Simulation summary

Crystal	Symmetry	Case	Theory	Remark	Result	experimental value
tetragonal ordered CsSnCl₁.₅Br₁.₅	P-4m2	-	DFT-PBE	-	calculated smallest direct gap 0.832 eV	CsSnCl1.5Br1.5 (alloy, Pm-3m): band gap = 2.26 eV (diffuse reflectance)
orthorhombic Ba₄Ti₂PtO₁₀	Cmce	-	DFT-r2SCAN	-	mean electron effective mass 1.61 m_e	-
orthorhombic ordered Ta₀.₂₅Nb₀.₇₅Bi	Pmm2	-	DFT-PBE	-	formation energy 0.37 eV/atom	-
Sc2HfGeO7	Cmc21	on the lattice of Sc2TiGeO7	HSEsol	-	calculated band gap 4.70 eV	-
monoclinic ordered Ga₀.₈₇₅Al₀.₁₂₅P₀.₃₇₅As₀.₆₂₅	Pm	(001) biaxial strain, ε = +1%	PET-OMAD-S (machine-learned potential)	-	volume 22.1 Å³/atom	-
FeNbS4	P-6m2	+3% biaxial strain in the (0001) plane	vdW-DF2	-	density of states within about 0.2 eV of the Fermi level 0.764 states/eV per atom; spin polarisation near the Fermi level -25.11 %; largest spin moment on one atom 1.757 μB	-
YGa3Te4	I422	-	DFT-PBE	-	formation energy -0.45 eV/atom	-
LiSrGaP2	I-4m2	+2% uniaxial strain along [110], other dimensions held	DFT-PBEsol	-	energy relative to the unstrained cell 2.297 meV/atom; uniaxial stress, positive in tension 1.965 GPa	-
cubic titanium orthosilicate	F-43m	-	PBE+U	without LO-TO splitting	highest zone-center phonon frequency 1051 cm-1	-
rock-salt potassium iodide	-	-	DFT-HSE06	-	calculated band gap 4.97 eV	band gap = 6.3 eV (rocksalt, 80 K, direct, Γ15(3/2)-Γ1 interband threshold, optical absorption)
rhombohedral Ta₆NbC₇	R-3m	(0001) biaxial strain, ε = +2%	DFT-PBE	-	calculated band gap 0.00 eV	-
GeSi3	P-4m2	-	PET-OMat-S (machine-learned potential)	-	lowest optical phonon at the zone centre (negative if imaginary) 127.9 cm⁻¹	-